Simulation summary

* tetragonal HfBeTe (P4/nmm, tetragonal): r2SCAN largest atomic moment 0.30 μB, magnetisation 0.00 T, size of the spin polarisation at Fermi level 0.00 %, lead of parallel spins over the best other order -15 meV per magnetic atom
* cubic Ti2O (Fd-3m, cubic): r2SCAN (remark: the magnetic order is undecided) largest atomic moment 0.20 μB, magnetisation 0.00 T, size of the spin polarisation at Fermi level 0.00 %, lead of parallel spins over the best other order -3 meV per magnetic atom
* trigonal Zr2Tb4N5 (P-3m1, trigonal): r2SCAN (remark: 4f moments left out; the magnetic order is undecided) largest atomic moment 0.15 μB, magnetisation 0.07 T, size of the spin polarisation at Fermi level 9 %, lead of parallel spins over the best other order 0.0 meV per magnetic atom
* tetragonal Ni2MoV5 (P-4m2, tetragonal): r2SCAN largest atomic moment 0.36 μB, magnetisation 0.18 T, size of the spin polarisation at Fermi level 47 %, lead of parallel spins over the best other order 4.9 meV per magnetic atom
* tetragonal Ag10TcP4O16F (I-4, tetragonal): r2SCAN (remark: the magnetic order is undecided) largest atomic moment 2.31 μB, magnetisation 0.11 T, lead of parallel spins over the best other order 0.0 meV per magnetic atom
* monoclinic NbNaRb2F6 (P2_1/c, monoclinic): r2SCAN (remark: the magnetic order is undecided) largest atomic moment 0.99 μB, magnetisation 0.14 T
* Ba5NiBi2 (Pbam): r²SCAN+rVV10 (remark: the magnetic order is undecided) largest atomic moment 0.12 μB, magnetisation 0.03 T, size of the spin polarisation at Fermi level 52 %
* tetragonal Ir2MnRe (P4/mmm, tetragonal): r2SCAN largest atomic moment 3.75 μB, magnetisation 0.00 T, size of the spin polarisation at Fermi level 0.00 %, lead of parallel spins over the best other order -187.2 meV per magnetic atom
* orthorhombic SnTi4MnO12 (Cmmm, orthorhombic): r²SCAN+U largest atomic moment 2.62 μB, magnetisation 0.00 T, lead of parallel spins over the best other order -4 meV per magnetic atom
* triclinic TcSn2La12SrO24 (P-1, triclinic): r2SCAN (remark: the magnetic order is undecided) largest atomic moment 1.93 μB, magnetisation 0.05 T, lead of parallel spins over the best other order 0.0 meV per magnetic atom
* rhombohedral Al7Ta4Zr2 (R-3m, rhombohedral): r2SCAN (remark: the magnetic order is undecided) largest atomic moment 0.17 μB, magnetisation 0.03 T, size of the spin polarisation at Fermi level 15 %
* hexagonal Ta3CsTe3 (P6_3/m, hexagonal): r²SCAN+rVV10 largest atomic moment 0.38 μB, magnetisation 0.00 T, size of the spin polarisation at Fermi level 0.00 %, lead of parallel spins over the best other order -26 meV per magnetic atom
* monoclinic W9Ti2CsSi22N44 (Pm, monoclinic): r2SCAN largest atomic moment 0.12 μB, magnetisation 0.01 T, size of the spin polarisation at Fermi level 10 %
* Y16Pt7Ge8 (Pm): r2SCAN (remark: the magnetic order is undecided) largest atomic moment 0.06 μB, magnetisation 0.01 T, size of the spin polarisation at Fermi level 1 %
* anti-Th3P4-type Yb4As3: r2SCAN (remark: the magnetic order is undecided) largest atomic moment 0.24 μB, magnetisation 0.00 T, size of the spin polarisation at Fermi level 0.00 %, lead of parallel spins over the best other order 0.0 meV per magnetic atom
* orthorhombic CoCaP (Pnma, orthorhombic): r2SCAN largest atomic moment 0.88 μB, magnetisation 0.00 T, size of the spin polarisation at Fermi level 0.00 %, lead of parallel spins over the best other order -14 meV per magnetic atom
* tetragonal NbCr2O6 (P4_2/mnm, tetragonal): r2SCAN largest atomic moment 2.09 μB, magnetisation 0.63 T, size of the spin polarisation at Fermi level 100 %, lead of parallel spins over the best other order 32 meV per magnetic atom
* triclinic V4RbO10 (P-1, triclinic): PBE0 (remark: the magnetic order is undecided) largest atomic moment 0.65 μB, magnetisation 0.00 T, lead of parallel spins over the best other order 0.0 meV per magnetic atom
* tetragonal MnLi31O8Cl16 (P4mm, tetragonal): r2SCAN (remark: the magnetic order is undecided) largest atomic moment 3.14 μB, magnetisation 0.06 T, lead of parallel spins over the best other order 0.0 meV per magnetic atom
* NiAs2O6 (P-31m): r2SCAN largest atomic moment 1.71 μB, magnetisation 0.00 T, lead of parallel spins over the best other order -11 meV per magnetic atom; vs experiment: ordered moment = 2.11 μB (for Ni)
* hexagonal Mo2LiN3 (P6_322, hexagonal): r2SCAN largest atomic moment 1.08 μB, magnetisation 0.00 T, lead of parallel spins over the best other order -37 meV per magnetic atom
* tetragonal PdCo3 (P4/nmm, tetragonal): r2SCAN largest atomic moment 2.10 μB, magnetisation 1.45 T, size of the spin polarisation at Fermi level 63 %, lead of parallel spins over the best other order 6 meV per magnetic atom
* trigonal Al2Ru3Sc (P-3m1, trigonal): r2SCAN (remark: the magnetic order is undecided) largest atomic moment 0.29 μB, magnetisation 0.06 T, size of the spin polarisation at Fermi level 15 %, lead of parallel spins over the best other order 0.0 meV per magnetic atom
* orthorhombic In2MnO4 (Imma, orthorhombic): r²SCAN+U largest atomic moment 4.24 μB, magnetisation 0.00 T, size of the spin polarisation at Fermi level 0.00 %, lead of parallel spins over the best other order -14.1 meV per magnetic atom
* trigonal Re2TaNi2BiO14 (P3, trigonal): r²SCAN+U+rVV10 largest atomic moment 1.72 μB, magnetisation 0.00 T, lead of parallel spins over the best other order -1 meV per magnetic atom
* rhombohedral Ni2CsSiAsO7 (R-3, rhombohedral): r²SCAN+U+rVV10 largest atomic moment 1.67 μB, magnetisation 0.00 T, lead of parallel spins over the best other order -2.9 meV per magnetic atom
* PbFe7(SO4)8(OH)7·H2O (P1): r²SCAN+U+rVV10 largest atomic moment 4.04 μB, magnetisation 0.08 T, lead of parallel spins over the best other order -58 meV per magnetic atom
* tetragonal Ru2MnV4Ti (P4/mmm, tetragonal): r2SCAN (remark: the magnetic order is undecided) largest atomic moment 2.48 μB, magnetisation 0.00 T, size of the spin polarisation at Fermi level 0.00 %
* tetragonal FeAs2O4 (P4_2/mbc, tetragonal): r²SCAN+U largest atomic moment 3.44 μB, magnetisation 0.00 T, lead of parallel spins over the best other order -34 meV per magnetic atom
* cubic Ru2Sc (Fd-3m, cubic): r2SCAN (remark: the magnetic order is undecided) largest atomic moment 0.20 μB, magnetisation 0.07 T, size of the spin polarisation at Fermi level 40 %, lead of parallel spins over the best other order 3 meV per magnetic atom
* orthorhombic Co2N (Pnnm, orthorhombic): r2SCAN largest atomic moment 1.10 μB, magnetisation 0.00 T, size of the spin polarisation at Fermi level 0.00 %, lead of parallel spins over the best other order -28 meV per magnetic atom
* cubic Ga3CoMo2 (P4_132, cubic): r2SCAN (remark: the magnetic order is undecided) largest atomic moment 0.25 μB, magnetisation 0.03 T, size of the spin polarisation at Fermi level 10 %, lead of parallel spins over the best other order 0.0 meV per magnetic atom